According to DFT (r2SCAN), half-Heusler HfCoBi has a directional harmonic mean hole mass ⟨1/m_h*⟩⁻¹ of 0.363 m0.
According to SCAN+rVV10, beta-vanadium pentoxide ((001) biaxial strain, ε = -2.4%) (remark: doubtful: the cell isn't fully relaxed) has an average volume per atom of 11 Å^3/atom. Measurements on unstrained V2O5 (Pmmn) find a volume of 12.65 Å³/atom (diffraction).